Computed values

Task: estimate the DFT-r2SCAN result for LaHO (P4/nmm) (remark: without LO-TO splitting).
Answer: highest Γ-point phonon frequency 1014 1/cm

Task: estimate the r2SCAN+U result for CaFe3Ti4O12 (Im-3) (remark: has imaginary modes; without LO-TO splitting).
Answer: highest Γ-point phonon frequency 748 1/cm

Task: estimate the DFT-r2SCAN result for wurtzite GaN (P63mc) (remark: without LO-TO splitting).
Answer: highest Γ-point phonon frequency 696 1/cm
When GaN (P63mc) is measured, the highest zone-centre phonon is 692 cm⁻¹ (300 K, inelastic x-ray scattering).

Q: What does DFT-r2SCAN give for Co3Pt5 (Cmmm) (remark: without LO-TO splitting)?
A: The highest Γ-point phonon frequency is 224 1/cm.

Task: estimate the DFT-r2SCAN result for elpasolite Rb2NaBiF6 (remark: has imaginary modes; without LO-TO splitting).
Answer: highest Γ-point phonon frequency 481 1/cm

Q: What does DFT-r2SCAN give for CaCuN (P42/mmc) (remark: without LO-TO splitting)?
A: The highest Γ-point phonon frequency is 726 1/cm.

Task: estimate the DFT-r2SCAN result for V4Co5Sb5 (I-4) (remark: without LO-TO splitting).
Answer: highest Γ-point phonon frequency 317 1/cm

Q: What does r2SCAN+rVV10 give for BeGeSb2 (I-42d) (remark: without LO-TO splitting)?
A: The highest Γ-point phonon frequency is 505 1/cm.